DFT results

With PBEsol+SOC, we obtain for LaPd$_2$Zn$_2$ (space group I4/mmm) a computed VBM–CBM gap of 0.00 eV.
With HSE12s, we obtain for CuNbO$_3$ (space group P2$_1$/c) (biaxially strained by -1% in the (001) plane) a computed VBM–CBM gap of 1.96 eV. Experimentally, unstrained CuNbO3 (phase not stated) has a band gap of 2.0 eV (approximate).
Calculations on Ni$_2$Se$_3$ (space group R$\bar{3}$m) with hybrid DFT (HSE06) yield a computed VBM–CBM gap of 0.00 eV.
Calculations on Pt$_8$Li (space group I4/mmm) with HISS yield a computed VBM–CBM gap of 0.00 eV.
With r2SCAN+D3(BJ)-ATM, we obtain for C16F8I2 (space group P21/c) (at 4 GPa) a computed VBM–CBM gap of 2.10 eV.
With HSE03+SOC, we obtain for ordered RbTe₀.₅Se₀.₅S₂ (space group P1) (-2.4% strain applied along the [001] axis) a computed VBM–CBM gap of 1.83 eV.
With DFT-PBEsol, we obtain for La$_3$LuTe$_2$SeS (space group Pm) a computed VBM–CBM gap of 0.00 eV.
Calculations on ScLuAl$_2$O$_6$ (space group P$\bar{3}$m1) with hybrid DFT (HSE06) yield a computed VBM–CBM gap of 5.68 eV.
Calculations on Cd$_3$Zn$_3$S$_2$Se$_4$ (space group P3m1) with M11 yield a computed VBM–CBM gap of 6.41 eV.
Calculations on In$_4$Te$_2$SeS (space group R3m) (biaxially strained by +1.5% in the (0001) plane) with vdW-DF3-opt1 yield a computed VBM–CBM gap of 0.00 eV.
With hybrid DFT (HSE06), we obtain for TiZr$_2$CrN$_4$ (space group R3m) a computed VBM–CBM gap of 0.00 eV.
With hybrid DFT (HSE06), we obtain for CaCu$_2$SiSe$_3$Te (space group Cm) (ordered Cm structure with 54% unlike-atom pairs) a computed VBM–CBM gap of 2.23 eV.
Calculations on Sr2CoPd3Al4 (space group P-4m2) (on the lattice of Sr2CoPd3Ga4) with PBEsol+SOC yield a computed VBM–CBM gap of 0.00 eV.
With hybrid DFT (HSE06), we obtain for wurtz-kesterite Ag$_2$ZnSiS$_4$ (+1.5% axial strain in the [001] direction) a computed VBM–CBM gap of 2.95 eV. When unstrained Ag2ZnSiS4 (Pc) is measured, the optical gap is 3.28 eV (at an unstated temperature, by diffuse reflectance spectroscopy).
Calculations on ordered Nb$_{0.75}$Ta$_{0.25}$O$_2$ (space group Pmmm) with rSCAN yield a computed VBM–CBM gap of 0.00 eV.
Calculations on La2TiN2Se2 (space group I4/mmm) with hybrid DFT (HSE06) yield a computed VBM–CBM gap of 1.01 eV.
Calculations on ordered Ge$_{0.2}$Si$_{0.8}$C (space group Cm) with WC yield a computed VBM–CBM gap of 1.32 eV.
With hybrid DFT (HSE06), we obtain for NbMoB2 (space group Amm2) a computed VBM–CBM gap of 0.00 eV.
Calculations on CsAgPdSe2 (space group Imm2) (on the lattice of CsKPdSe2) with DFT-PBEsol yield a computed VBM–CBM gap of 0.00 eV.
Calculations on BaCaNH (space group P6$_3$mc) with hybrid DFT (HSE06) (remark: doubtful: the step to a band edge, which was taken from another method's bands, may not hold here) yield a computed VBM–CBM gap of 2.72 eV.
With rVV10, we obtain for C$_{16}$H$_6$F$_4$N$_2$O$_2$ (space group P2$_1$/c) a computed VBM–CBM gap of 0.93 eV.
With PBEsol+D3(BJ)-ATM, we obtain for Nb$_2$Se$_3$ (space group P2$_1$/m) (biaxially strained by +2.4% in the (100) plane) a computed VBM–CBM gap of 0.00 eV. Experimentally, unstrained Nb2Se3 (P21/m) has a band gap of 0 eV (a metal, no gap).
With HSE06@PBE, we obtain for a 2D sheet of GeBiSbSe$_4$ a computed VBM–CBM gap of 1.04 eV.
With rev-vdW-DF2, we obtain for Ir$_2$CoNiSi$_2$ (space group P3m1) a computed VBM–CBM gap of 0.00 eV.
With hybrid DFT (HSE06), we obtain for Ba$_2$GeO$_4$ (space group I4/mmm) a computed VBM–CBM gap of 4.12 eV.
With hybrid DFT (HSE06), we obtain for TlAlPo2 (space group I4/mcm) (+4.5% biaxial strain in the (001) plane, other dimensions held) a computed VBM–CBM gap of 0.67 eV.
Calculations on Zr$_6$TiV$_3$Ag$_2$ (space group Cmcm) with DFT-PBEsol (remark: not the ground state) yield a computed VBM–CBM gap of 0.00 eV.
Calculations on V$_4$Mn$_3$Ru (space group Pmmm) with MS-PBEl yield a computed VBM–CBM gap of 0.00 eV.
Calculations on ZrCu$_6$Al (space group P4/mmm) (at the lattice parameters of ZrPt$_6$Al) with hybrid DFT (HSE06) yield a computed VBM–CBM gap of 0.00 eV.
Calculations on Fe$_5$Pt$_4$Ni (space group P4/mmm) (+1.5% [001] uniaxial strain, lateral dimensions fixed) with HSE12s yield a computed VBM–CBM gap of 0.00 eV.
Calculations on TaRuCo$_2$ (space group P4/mmm) (-1.2% axial strain in the [100] direction) with BEEF-vdW yield a computed VBM–CBM gap of 0.00 eV.
With HISS, we obtain for Sr$_3$Al$_2$Cd$_4$ (space group C2/m) a computed VBM–CBM gap of 0.00 eV.